Computed values

* Zn3S2Te (P3m1): HSEsol theoretical minimum direct band gap 1.145 eV
* MoPt2-type Ni2V: PBEsol mean atomic volume 11.0 Å³ per atom [experimental value: volume 11.57 Å³/atom (diffraction)]
* TiNb2SiC4 (P3m1), uniaxial strain ∥ [11-20]: +1.6%: r2SCAN density of states within about 0.2 eV of the Fermi energy 0.407 states/eV per atom, strain energy per atom 1.599 meV atom⁻¹, σ_uniaxial (tensile > 0) 2.465 GPa
* La2SeF2Cl2 (R-3m), uniaxial strain ∥ [1-100]: -2.4%: HSE06+D3(BJ) lowest zone-center optical phonon frequency (negative if imaginary) 58.52 cm⁻¹
* BaSbBiO6 (P312): HSE06 theoretical minimum direct band gap 3.526 eV, shear modulus (VRH average) 38.41 GPa, E_Hill 100.5 GPa, elastic stiffness constant C11 192.8 GPa, elastic stiffness constant C12 97.02 GPa, elastic stiffness constant C13 45.69 GPa
* VWRhPt (Pmmm), +1.5% shear strain between [100] and [001]: PBEsol density of states within about 0.2 eV of the Fermi energy 0.543 states/eV per atom, mean magnitude of the group velocity on the Fermi surface 5.834 10⁵ m/s, strain energy per atom 1.885 meV atom⁻¹, shear stress 2.873 GPa
* Al2InP2Sb (Cm): PBEsol (remark: without LO-TO splitting) highest phonon wavenumber at q = 0 (without LO–TO splitting) 432 cm⁻¹
* beryllium cadmium mercury telluride (Be2Cd2HgTe5) (R3m): PET-OMat-S+D3(BJ) (machine-learned potential) (remark: without LO-TO splitting) highest phonon wavenumber at q = 0 (without LO–TO splitting) 493 cm⁻¹